Simulation summary

(HCl)(Cl2) (P-1) by HSE06 hybrid DFT → theoretical band gap 4.03 eV
CeNa$_{2}$SbS$_{4}$ (P2/m, No. 10) by HSE06 hybrid DFT → theoretical band gap 1.95 eV
PbSr$_{4}$O$_{6}$ (R$\bar{3}$c, No. 167) by HSE06 hybrid DFT → theoretical band gap 3.45 eV
Cr$_{8}$Ga$_{3}$CuSe$_{16}$ (P$\bar{4}$m2, No. 115) by HSE06 hybrid DFT → theoretical band gap 0.00 eV
Ga$_{6}$V$_{6}$Hf (Immm, No. 71) by r2SCAN meta-GGA → theoretical band gap 0.00 eV
Cu$_{2}$CeRbF$_{8}$ (I422, No. 97) by HSE06 hybrid DFT → theoretical band gap 1.85 eV
NbScO$_{4}$ (C2/m, No. 12) by HSE06 hybrid DFT → theoretical band gap 4.81 eV [measured: NbScO4 (P2/c): optical gap = 4.8 eV (from a fit with excitons, not a Tauc plot, at room temperature, by diffuse reflectance, on a powder)]
Li$_{2}$GeAs$_{2}$ (P2$_{1}$/c, No. 14) by r2SCAN meta-GGA → theoretical band gap 0.98 eV
YICl2 (C2/m) by HSE06 hybrid DFT → theoretical band gap 4.38 eV
ZnCu$_{3}$F$_{7}$ (R3m, No. 160) by r²SCAN+U → theoretical band gap 0.00 eV
Y$_{3}$LaSb$_{4}$ (Cmmm, No. 65) by HSE06 hybrid DFT → theoretical band gap 0.00 eV
ZrCoRuGa (F-43m) by HSE06 hybrid DFT → theoretical band gap 0.21 eV